Simulation summary

| formula | symmetry | system | measured | theory | remark | result |
|---|---|---|---|---|---|---|
| CaNb2O6 | Pbcn | +0.75% biaxial strain in the (001) plane | - | PET-MAD-S 1.6+D3(BJ) (machine-learned potential) | - | elastic strain energy 0.730 meV per atom; average in-plane stress (tensile positive) 1.220 GPa |
| ZrPtSi2 | Pmn21 | - | - | PBEsol | - | formation energy per atom -0.8 eV/atom |
| orthorhombic hafnium titanium tin oxide (HfTi<sub>2</sub>SnO<sub>8</sub>) | Imm2 | - | - | MS2 | - | average electron effective mass 0.79 m₀ |
| hexagonal vanadium molybdenum telluride (VMoTe<sub>4</sub>) | P-6m2 | - | - | r2SCAN+rVV10 | - | largest local spin magnetic moment μ<sub>spin</sub> 1.208 Bohr magnetons |
| wurtzite zinc monosulfide | - | +3% uniaxial strain along [1-100] | unstrained ZnS (F-43m): highest zone-centre phonon 277 cm⁻¹ (Raman scattering at room temperature) | PBE | without LO-TO splitting | maximum zone-center phonon frequency (no LO-TO splitting) 319 cm^-1 |
| Cu2O | Pn-3m | +1.5% uniaxial strain along [110] | - | PBEsol | - | lowest optical-branch frequency at the BZ center (negative for an imaginary mode) 61.47 cm^-1 |
| orthorhombic TaVCN | Pmm2 | +1.5% uniaxial strain along [100] | - | rSCAN | - | near-Fermi-level density of states (DOS, window half-width ≈ 0.2 eV) 0.647 states/eV per atom |
| orthorhombic scandium gallium nitride (Sc<sub>2</sub>GaN<sub>3</sub>) | Immm | on the lattice of Sc2InN3 | - | PBEsol | - | average nearest-neighbor distance 2.250 angstrom; average Ga-site bond length (6 nearest neighbors) 2.254 angstrom |
| cubic intermetallic Ti<sub>3</sub>Ag | Pm-3n | - | - | rVV10 | - | formation energy per atom 0.0 eV/atom |
| alpha-elemental tantalum | - | - | volume 18.06 Å³/atom (diffraction) | RPBE | - | mean atomic volume 19 A^3/atom |
| monoclinic Sc<sub>2</sub>HfSiO<sub>7</sub> | Cm | - | - | PBEsol | - | formation energy per atom -3.4 eV/atom |
| rhombohedral ordered Nb<sub>0.5</sub>Ta<sub>0.5</sub>C | R-3m | on the lattice of NbVC2 | - | PBE | - | average nearest-neighbor distance 2.164 angstrom; average Ta-site bond length (6 nearest neighbors) 2.162 angstrom |
| tetragonal silicon(IV) sulfide | I-42d | +1.6% biaxial strain in the (001) plane | unstrained SiS2 (bulk chain structure of edge-sharing tetrahedra, Ibam): highest zone-centre phonon 630 cm⁻¹ (Raman) | PET-OMAD-S (machine-learned potential) | without LO-TO splitting | maximum zone-center phonon frequency (no LO-TO splitting) 539 cm^-1 |
| rhombohedral ordered SnS<sub>1.25</sub>Se<sub>0.75</sub> | R3m | -0.8% biaxial strain in the (0001) plane | - | PBE | doubtful | directionally averaged hole effective mass (harmonic mean) 1.044 m₀ |
| β-trisilicon tetranitride | P6<sub>3</sub>/m | +3% shear strain between [11-20] and [1-100] | - | GFN1-xTB (tight binding) | - | directionally averaged hole effective mass (harmonic mean) 1.703 m₀; elastic strain energy 2.575 meV per atom; stress in shear 2.434 GPa |
| hexagonal Ca<sub>3</sub>SeTe<sub>2</sub> | P-6m2 | - | - | r2SCAN | - | cell length a 4.338 angstrom; cell length c 11.31 angstrom; crystal density 4.092 g/cc; average nearest-neighbor distance 3.114 angstrom |